Ca5(BO3)3F (Cm) by HSEsol => calculated band gap 6.0 eV
SrIn2O4 (Pnma) by PBE0 => calculated band gap 4.2 eV [lab value: band gap = 3.6 eV (tunnel structure)]
cubic Y3Sc2Al3O12 (Ia-3d), structure relaxed at the r²SCAN level by HSE06 hybrid DFT => calculated band gap 6.1 eV [lab value: band gap = 6.0 eV (garnet, 298 K)]
rock-salt CrN (Fm-3m), structure relaxed at the r²SCAN level by G0W0 from HSE06 with spin-orbit coupling => calculated band gap 1.5 eV
lacunar spinel AlV4S8 (F-43m) by HSEsol => calculated band gap 1.2 eV
trigonal Cs3Bi2I6Cl3 (P-3m1) by r2SCAN meta-GGA => calculated band gap 2.4 eV [lab value: band gap = 2.07 eV]
orthorhombic CsErZnTe3 (Cmcm) by B3LYP (remark: 4f levels left out) => calculated band gap 2.6 eV [lab value: band gap = 2.12 eV (orthorhombic, approximate)]
A-type Pr2O3, structure relaxed at the r²SCAN level by mTASK (remark: 4f levels left out) => calculated band gap 5.6 eV [lab value: band gap = 3.5 eV (optical spectra)]
stephanite (Ag5SbS4), structure relaxed at the r²SCAN level by CAM-B3LYP => calculated band gap 4.2 eV [lab value: band gap = 1.6 eV (stephanite)]
monoclinic Sm2O3, structure relaxed at the r²SCAN level by LAK (remark: 4f levels left out) => calculated band gap 4.4 eV [lab value: Sm2O3 (B-form, C2/m): optical gap = 5.04 eV (film, 298 K, UV absorption edge)]
orthorhombic Bi2ZnB2O7 (Pba2), structure relaxed at the r²SCAN level by DD-r²SCANH with spin-orbit coupling => calculated band gap 4.3 eV [lab value: Bi2ZnB2O7 (phase not stated): band gap = 3.03 eV]
HgCl2 (Pnma) by PBE0 (remark: it relaxed far from the starting structure) => calculated band gap 5.2 eV [lab value: band gap = 4.4 eV]
monoclinic WO3 (P21/c) by DFT (PBE) => calculated band gap 1.3 eV [lab value: band gap = 2.7 eV (n-type)]
rhombohedral AgBiP2Se6 (R-3), r2SCAN+rVV10 optimized structure by G0W0 from r²SCAN => calculated band gap 2.2 eV [lab value: band gap = 1.44 eV (single crystal, optical transmission)]
monoclinic ICl (P21/c) by r²SCAN, corrected for spin-orbit coupling => calculated band gap 1.9 eV
orthorhombic Ba3P3O10Cl (Pca21), structure relaxed at the r²SCAN level by G0W0 from HSE06 => calculated band gap 8.9 eV
monoclinic Pb7Bi4Se13 (C2/m) by r²SCAN0 => calculated band gap 1.8 eV [lab value: band gap = 0.29 eV (monoclinic)]
columbite NiNb2O6, after r2SCAN+U structural relaxation by r²SCAN+DMFT on the frontier bands at 600 K, paramagnetic => calculated band gap 3.5 eV [lab value: band gap = 2.2 eV (columbite-type orthorhombic)]
orthorhombic YFeO3 (Pnma), on the r2SCAN+U structure by PBE0 => calculated band gap 4.4 eV [lab value: band gap = 2.6 eV (n-type)]
orthorhombic BaV2O6·H2O (P212121), structure relaxed at the r²SCAN level by DD-RSH-CAM with spin-orbit coupling => calculated band gap 6.8 eV
tetragonal BaMn2Sb2 (I4/mmm) by r²SCAN+D3 (remark: D3 may have made this false) => calculated band gap 0.5 eV [lab value: band gap = 0.41 eV (tetragonal ThCr2Si2-type, four-probe electrical resistivity)]
hexagonal K3SmGa3B12S12I (P6322), structure relaxed at the r²SCAN level by G0W0 from r²SCAN (remark: 4f levels left out) => calculated band gap 4.3 eV [lab value: optical gap = 2.35 eV (diffuse reflectance)]
triclinic WOF4 (P-1) by DFT (PBE) (remark: it relaxed far from the starting structure) => calculated band gap 4.6 eV
cubic Cs2AgBiBr6 (Fm-3m) by BLYP => calculated band gap 1.4 eV [lab value: band gap = 1.87 eV (cubic double perovskite, 300 K, optical absorption)]
tetragonal Tl2TeBr6 (P4/mnc), r2SCAN+rVV10 optimized structure by DD-r²SCANH with spin-orbit coupling => calculated band gap 3.0 eV [lab value: optical gap = 2.06 eV (optical)]
russellite Bi2WO6, structure relaxed at the r²SCAN level by LC-ωPBE => calculated band gap 8.4 eV
A15 V3Sn by optB88-vdW => calculated band gap 0.0 eV [lab value: band gap = 0 eV (a metal, no gap)]
rhombohedral AsI3 (R-3), r2SCAN+rVV10 optimized structure by G0W0 from HSE06 => calculated band gap 3.2 eV [lab value: band gap = 2.08 eV (293 K, indirect, optical absorption)]
orthorhombic ZnSb (Pbca) by r²SCAN+rVV10, corrected for spin-orbit coupling => calculated band gap 0.3 eV [lab value: band gap = 0.5 eV (orthorhombic, indirect)]
TlHgCl3 (Pnma), on the r2SCAN+rVV10 structure by GLLB-SC => calculated band gap 3.9 eV [lab value: band gap = 2.74 eV (single crystal, 292 K, optical absorption edge)]
Rb3Ti3O(PO4)3(P2O7) (Pca21) by optB86b-vdW => calculated band gap 2.7 eV [lab value: band gap = 3.54 eV (orthorhombic, UV-Vis diffuse reflectance)]
trigonal Na2SO3 (P-3) by HSE06 hybrid DFT => calculated band gap 6.5 eV